{"compound": "cubic sodium iodide (NaI)", "space_group": "No. 225", "system": "under uniaxial strain of -4.5% in the [111] direction", "method": "DFT (PBEsol)", "remark": "doubtful", "lowest q = 0 optical phonon frequency ν_opt (minus sign if imaginary) [cm^-1]": 127.4}
{"compound": "tetragonal KLaCr₂O₆", "space_group": "No. 123", "system": "at 4 GPa", "method": "PET-OMat-S (machine-learned potential)", "lowest q = 0 optical phonon frequency ν_opt (minus sign if imaginary) [cm^-1]": 111.5}
{"compound": "monoclinic GeSiN₂O", "space_group": "No. 8", "system": "under uniaxial strain of +1.5% in the [010] direction", "method": "DFT (PBE)", "computed bandgap energy [eV]": 3.22}
{"compound": "cadmium germanium diphosphide chalcopyrite", "method": "PET-MAD-S 1.6+D3(BJ) (machine-learned potential)", "volume per atom [Å³ per atom]": 22.1, "expt.": "volume 22.15 Å³/atom (diffraction)"}
{"compound": "wurtzite InP", "space_group": "P63mc", "system": "-2% biaxial strain in the (0001) plane", "method": "Vashishta (force field)", "energy relative to the unstrained structure [meV atom⁻¹]": 7.832, "avg. in-plane stress (+ = tension) [GPa]": -2.501}
{"compound": "rock-salt CaO", "space_group": "Fm-3m", "system": "at 4 GPa", "method": "HSE06@PBE", "computed bandgap energy [eV]": 5.61, "expt.": "CaO (rocksalt, Fm-3m) at ambient pressure: band gap 6.9 eV"}
{"compound": "Al2O3", "space_group": "Pna21", "method": "PBE+D3", "remark": "doubtful: it includes the strain energy of another functional's geometry", "heat of formation [eV per atom]": -3.06, "expt.": "formation enthalpy -397 kcal/mol (κ, 298 K)"}
{"compound": "NbSn3S8", "space_group": "R-3m", "method": "BLYP", "volume per atom [Å³ per atom]": 26.7}
{"compound": "monoclinic TiNb₂TaC₄", "space_group": "No. 10", "system": "(010)-plane biaxial strain: +0.8%", "method": "DFT (PBE)", "density of electronic states g(E) within roughly 0.2 eV on either side of the Fermi level [states/eV per atom]": 0.352, "energy relative to the unstrained structure [meV atom⁻¹]": 2.481, "avg. in-plane stress (+ = tension) [GPa]": 4.870}
{"compound": "Heusler Ni₂MnSn", "method": "DFT (PBE)", "density of electronic states g(E) within roughly 0.2 eV on either side of the Fermi level [states/eV per atom]": 0.648, "mean magnitude of the group velocity on the Fermi surface [10⁵ m/s]": 4.501, "spin polarization near the Fermi level [%]": -26.23, "largest on-site spin moment [Bohr magnetons]": 3.583, "direction-averaged Drude plasma frequency [eV]": 5.673, "direction-averaged resistivity scaling figure of merit (ρ_0λ) [10⁻¹⁶ Ω m²]": 9.187}
{"compound": "rock-salt zinc monoxide", "space_group": "No. 225", "method": "MS2", "remark": "doubtful: it includes the strain energy of another functional's geometry", "heat of formation [eV per atom]": -1.26, "expt.": "ZnO (zincite, P63mc): formation enthalpy -348.3 kJ/mol (298 K)"}
{"compound": "zirconium disulphide (ZrS₂)", "system": "2D sheet, +2% in-plane biaxial strain", "method": "DFT (PBE)", "lowest q = 0 optical phonon frequency ν_opt (minus sign if imaginary) [cm^-1]": 137.8}
{"compound": "tetragonal W₄BO", "space_group": "No. 119", "method": "PET-MAD-S 1.6 (machine-learned potential)", "B_0 [GPa]": 296}
{"compound": "orthorhombic Ga₂AlAs₃", "space_group": "No. 44", "system": "under uniaxial strain of +1% in the [010] direction", "method": "B3LYP", "computed bandgap energy [eV]": 1.95}
{"compound": "trigonal SnPt₂S₆", "space_group": "No. 164", "system": "ε_biax = +2% in the (0001) plane, all other strains zero", "method": "HSE06 hybrid DFT", "computed lowest direct band-gap energy E_dir [eV]": 1.648}
{"compound": "trigonal MnVAs₂", "space_group": "No. 164", "method": "LAK", "density of electronic states g(E) within roughly 0.2 eV on either side of the Fermi level [states/eV per atom]": 0.577, "mean magnitude of the group velocity on the Fermi surface [10⁵ m/s]": 3.258, "spin polarization near the Fermi level [%]": 8.01, "largest on-site spin moment [Bohr magnetons]": 3.275}
{"compound": "monoclinic AsGaSc₂N₄", "space_group": "No. 6", "method": "DFT-LDA", "directionally averaged hole effective mass (harmonic mean) [m0]": 1.227}
{"compound": "L12 NbIr₃", "system": "at 7.5 GPa", "method": "RPBE", "volume per atom [Å³ per atom]": 14.9, "expt.": "NbIr3 (Pm-3m) at ambient pressure: volume 14.72 Å³/atom (diffraction)"}
{"compound": "tetragonal Y₃InN₄", "space_group": "No. 139", "method": "DFT (PBEsol)", "directionally averaged hole effective mass (harmonic mean) [m0]": 0.322}
{"compound": "tetragonal ordered K₀.₅Li₀.₅HS", "space_group": "No. 115", "system": "at 4 GPa", "method": "PBE0", "computed lowest direct band-gap energy E_dir [eV]": 5.056}
{"compound": "orthorhombic SrPdGa₃", "space_group": "No. 63", "method": "r2SCAN meta-GGA", "computed bandgap energy [eV]": 0.00}
{"compound": "AgLiTaNbO6", "space_group": "R3", "system": "-2% uniaxial strain along [0001]", "method": "DFT (PBE)", "average transverse strain [%]": 0.543}
{"compound": "monoclinic ordered W₀.₇₅Mo₀.₂₅SeTe₀.₇₅S₀.₂₅", "space_group": "No. 6", "system": "strained +1.12% in shear between [100] and [010]", "method": "DFT-LDA", "directionally averaged hole effective mass (harmonic mean) [m0]": 1.147}
{"compound": "hexagonal DyH₃O₃", "space_group": "No. 176", "method": "DFT (PBE)", "largest on-site spin moment [Bohr magnetons]": 4.853}